Calculated properties

Compound & Symmetry & Case & Functional & Remark & Result & experiment \\
\hline
Au4MnY & - & film, in (110) orientation,, around 8 Å in thickness & PBEsol+DMFT & - & largest persistent d-electron local moment in the paramagnet 3.941 Bohr magnetons; instantaneous d-shell moment (maximum over sites) 4.020 Bohr magnetons & - \\
pyrite-type FeF2 & - & - & r2SCAN+rVV10 & - & max. atomic spin moment ms 3.615 Bohr magnetons & FeF2 (rutile, P42/mnm): ordered moment 4.05 μB (powder, for Fe, neutron diffraction) \\
NbTiO4 & Cm & - & HSE06 & doubtful: the average over energy may be far from the value at the Fermi level itself, and can even change the other way & electronic DOS in a window of about ±0.4 eV centered on the Fermi energy 0.327 states/eV per atom & - \\
ordered Mg0.4Cd0.2Zn0.4S & I-4m2 & (100) surface, 7.8-Å-thick slab & HSEsol & - & calculated band gap Eg 3.33 eV & - \\
CdCl2-type CoCl2 & - & - & LDA & - & total magnetic moment per atom 1.00 μB per atom & - \\
CuRh3Mg4 & I4/mmm & - & HISS & - & calculated band gap Eg 0.00 eV & - \\
Zn6MnMg & Amm2 & (010) surface, 8.3-Å-thick slab & HSE06 & - & electronic DOS in a window of about ±0.2 eV centered on the Fermi energy 0.281 states/eV per atom; spin polarization ratio near the Fermi energy -11.68 %; max. atomic spin moment ms 4.019 Bohr magnetons & - \\
Ca4MgIn3 & R-3m & Sn substituting for In (14-fold site), 1 in 12 & vdW-DF-cx & - & electronic DOS in a window of about ±0.4 eV centered on the Fermi energy 0.470 states/eV per atom & - \\